Simulation summary

| formula | symmetry | case | functional | result | expt. |
|---|---|---|---|---|---|
| KZnHTe | No. 11 | - | r2SCAN+rVV10 | formation energy -0.59 eV/atom | - |
| (1 1 1)-oriented LaCuAs₂ surface | No. 129 | - | r2SCAN+rVV10 | work function 3.88 eV | - |
| PrN₂ | No. 15 | - | DFT-r2SCAN | bulk modulus 109 GPa | - |
| CaNiZn₂ | No. 63 | - | DFT-r2SCAN | formation energy -0.27 eV/atom | - |
| Hf(CO₃)₂ | No. 14 | - | DFT-r2SCAN | shear modulus 20 GPa; Young's modulus 44 GPa | - |
| (1 0 1̄)-oriented BaIrAs₂ surface | No. 11 | - | DFT-r2SCAN | surface energy 0.56 J/m2 | - |
| Hf8HgGa2C4Bi4 | Pmm2 | - | r2SCAN+rVV10 | mean surface energy of the equilibrium shape 0.42 J/m²; share of the equilibrium shape on its main form of face 80 %; flatness of the equilibrium shape 7.45; elongation of the equilibrium shape 1; sphericity of the equilibrium shape 0.51; formation energy of a 5 nm particle -0.552 eV per atom | - |
| MgGaON | No. 29 | - | G0W0@r2SCAN (with r2SCAN's spin-orbit coupling added) | calculated least direct gap by G0W0 with spin-orbit coupling 4.08 eV; calculated excess of the least direct gap over the band gap by G0W0 with spin-orbit coupling 0.01 eV | - |
| TiWN2 | P63/mmc | neutral N vacancy, N-rich | DFT-r2SCAN | formation energy 0.94 eV | - |
| Zr₃C₂N | No. 129 | - | DFT-r2SCAN | bulk modulus 239 GPa | - |
| ZrTaIr₂SnSb | No. 115 | - | DFT-PBEsol | formation energy -0.72 eV/atom | - |
| GdZr₇O₁₅F | No. 1 | temperature: 1000 | PET-OMat corrected by r2SCAN, by classical dynamics at 300 K | linear thermal expansion at 300 K in dynamics under a potential corrected by DFT 9.8 10⁻⁶/K | - |
| HoOF | No. 62 | - | DFT-r2SCAN | formation energy -4.23 eV/atom | HoOF (R-3m): formation enthalpy = -1220 kJ/mol (powder, 298 K, oxide melt drop solution calorimetry) |
| Ru₃Pt | No. 166 | non-spin-polarized | DFT-r2SCAN | density 14.82 g/cm³; cohesive energy 6.13 eV/atom; states at Fermi level 1.012 per eV per atom | - |
| Fe3GaB4 | Pmmm | - | DFT-r2SCAN | bulk modulus 207 GPa | - |
| V₂O₅ | No. 91 | - | r2SCAN+U | density 2.47 g/cm³ | V2O5 (Pmmn): density = 3.357 g/cm³ |
| KZr₆AlSi₉Te₂ | No. 115 | - | r2SCAN+rVV10 | shear modulus 64 GPa; Young's modulus 157 GPa | - |
| CuReCl4 | P63mc | - | r2SCAN+rVV10 | volume 21.3 Å³/atom | - |
| NaBiSiO₅ | No. 62 | - | DFT-r2SCAN | shear modulus 57 GPa; Young's modulus 145 GPa | - |
| InAs | No. 160 | - | HSE06+D3 | calculated band gap 0.64 eV | InAs (cubic, F-43m): band gap = 0.36 eV (300 K) |
| (145̄0)-oriented Rh₃Zn₄ surface | No. 148 | - | DFT-r2SCAN | work function 4.74 eV | - |
| Mg3Te2I2 | P-3m1 | - | DFT-HSE06 | calculated least direct gap 3.21 eV; calculated band gap with spin-orbit coupling 2.17 eV | - |
| Lu₆Hf₃N₁₀ | No. 12 | - | DFT-r2SCAN | density 11.31 g/cm³; cohesive energy 6.87 eV/atom | - |
| La₈CoTe₇ | No. 225 | - | r2SCAN+rVV10 | density 6.43 g/cm³; energy above competing phases 19 meV/atom; cohesive energy 5.12 eV/atom; states at Fermi level 0.46 per eV per atom | - |